Calculated properties

r²SCAN+D3(BJ) predicts that CaB6 [Pm-3m] has a V/N of 10.0 Å^3/atom. Experimentally, CaB6 (Pm-3m) has a volume of 10.17 Å³/atom (diffraction). r²SCAN+rVV10 gives cubic C12O12Ru4S4 [#217] a V/N of 15.5 Å^3/atom. GFN1-xTB (tight binding) gives trigonal SiBi4Te7 [#164] a V/N of 28.5 Å^3/atom. Stillinger-Weber (force field) predicts that rhombohedral Hg4SSe2Te [#160] ((10-10) biaxial strain, ε = +1.5%) has a V/N of 29.0 Å^3/atom.